Simulation summary

Compound	Symmetry	Case	Theory	Remark	Highest zone-center phonon [cm⁻¹]	measured
α-Sr2VO4	I4/mmm	+3% biaxial strain in the (001) plane, other dimensions held	PET-OMat-S (machine-learned potential)	without LO-TO splitting	577	unstrained Sr2VO4 (I4/mmm): highest zone-centre phonon = 605 cm⁻¹ (polycrystal, 280 K, Lorentz fit to infrared reflectivity)
tetragonal LiLu2AuO2Te2	P-4m2	-	MACE-MPA-0 (machine-learned potential)	without LO-TO splitting	436	-
L12 ZrIr3	Pm-3m	-	PET-OMAD-S (machine-learned potential)	without LO-TO splitting	209	-
cubic HfPdAgSn	F-43m	cell parameters taken from HfPdAgAl	r2SCAN meta-GGA	without LO-TO splitting	165	-
rhombohedral Pb3SnS4	R-3m	pressure: 8 GPa	DFT-LDA	without LO-TO splitting	265	-
Mn3Ga2Al	Cmmm	-	DFT (PBEsol)	without LO-TO splitting	337	-
cubic TiNbVW	F-43m	pressure: 6 GPa	DFT (PBEsol)	without LO-TO splitting	255	-
cubic MgTiCuZn	F-43m	+3% biaxial strain in (110), no Poisson relaxation	SevenNet-l3i5 (machine-learned potential)	without LO-TO splitting	250	-
orthorhombic Pb2MnO3	Immm	-	DFT (PBEsol)	not the ground state; without LO-TO splitting	504	-
tetragonal MgZnPb2As4	I-4	uniaxial strain ∥ [100]: +1.2%	r2SCAN meta-GGA	without LO-TO splitting	299	-
orthorhombic Ba2NiCu	Amm2	-	MACE-MPA-0 (machine-learned potential)	doubtful: it relaxed to a cell whose proportions differ from the given one's by over 8%; without LO-TO splitting	190	-
2H-CuAlO2	-	(10-10) biaxial strain, ε = +1.6%	MACE-MPA-0 (machine-learned potential)	without LO-TO splitting	718	unstrained CuAlO2 (delafossite 3R, R-3m): highest zone-centre phonon = 773 cm⁻¹ (powder, 300 K, Raman spectroscopy)
chalcopyrite AgTlSe2	I-42d	-	WC	without LO-TO splitting	182	-
monoclinic Ga2Si2O7	C2/m	cell parameters taken from Al2Si2O7	r2SCAN meta-GGA	without LO-TO splitting	1291	-
monoclinic NaLiH2S2	C2	-	PET-OMAD-S (machine-learned potential)	without LO-TO splitting	2527	-
rhombohedral Zr2VFe3	R-3m	pressure: 8 GPa	MACE-MPA-0 (machine-learned potential)	without LO-TO splitting	309	-
tetragonal CdZn5S6	P-4m2	-	DFT (PBEsol)	without LO-TO splitting	330	-
SbNS2Cl6	Immm	-	r2SCAN+D3(BJ)	without LO-TO splitting	1551	-
orthorhombic CaO3	Aea2	-	DFT-LDA	without LO-TO splitting	935	-
Cs2SnClBr5	I4mm	-	HSE06 hybrid DFT	without LO-TO splitting	277	-
trigonal Pd2In3	P-3m1	-2.4% biaxial strain in (0001), no Poisson relaxation	HSE03	doubtful: the k-mesh, or the interpolation on it, may be too coarse; without LO-TO splitting	193	-
Mo2W5	R-3m	-	DFT (PBEsol)	without LO-TO splitting	236	-
cubic ZrV4Hf	F-43m	-	r2SCAN meta-GGA	without LO-TO splitting	231	-
GaSiSb	P-3m1	on the lattice of GaGeSb	DFT (PBEsol)	without LO-TO splitting	380	-